First-principles data

Ta4Nb5W (Amm2) by PET-MAD-S 1.6 (machine-learned potential) -> V/N 17.9 Å3/atom
Ca$_{3}$SiO$_{4}$Br$_{2}$ (P$\bar{1}$) by MACE-MPA-0 (machine-learned potential) -> V/N 18.5 Å3/atom
Ag2Cu4BiAsSe8 (Amm2) by PET-OMat-S (machine-learned potential) -> V/N 24.6 Å3/atom
ordered Ga$_{0.6}$Al$_{0.4}$As (I$\bar{4}$m2) by r2SCAN meta-GGA -> V/N 22.8 Å3/atom
Hf$_{2}$ZnC (P6$_{3}$/mmc) by DFT (PBEsol) -> V/N 16.0 Å3/atom
La$_{3}$Pt$_{3}$Ni (Imm2) by r2SCAN meta-GGA -> V/N 23.6 Å3/atom
BaSnS$_{3}$ (C2/m) by DFT (PBEsol) -> V/N 27.6 Å3/atom
ZnSe (Cmc2$_{1}$) by PBEsol+D3 -> V/N 21.7 Å3/atom; vs expt.: ZnSe (F-43m): volume 22.76 Å³/atom (diffraction)
CuV$_{2}$F$_{12}$ (P$\bar{1}$) by PET-OMat-S+D3(BJ) (machine-learned potential) -> V/N 13.1 Å3/atom
Ag$_{2}$SiSe$_{3}$ (Cmc2$_{1}$) by HSE06 hybrid DFT -> V/N 25.1 Å3/atom
BaSrAg6In (P3m1) by PET-MAD-S 1.6 (machine-learned potential) -> V/N 24.1 Å3/atom
Zr$_{5}$Te$_{4}$ (I4/m) by SevenNet-l3i5 (machine-learned potential) -> V/N 25.6 Å3/atom; vs expt.: volume 24.74 Å³/atom (293 K, diffraction)
SrLa$_{2}$P (R3m) by MACE-MPA-0 (machine-learned potential) -> V/N 38.8 Å3/atom
ordered Hg$_{0.25}$Mg$_{0.25}$Zn$_{0.5}$Te (Pm) by WC -> V/N 31.8 Å3/atom
Rb4Li4SeSTe2 (I4mm) by vdW-DF-cx -> V/N 28.3 Å3/atom
Nb$_{5}$Sn (Cmmm) by MACE-MPA-0 (machine-learned potential) -> V/N 18.7 Å3/atom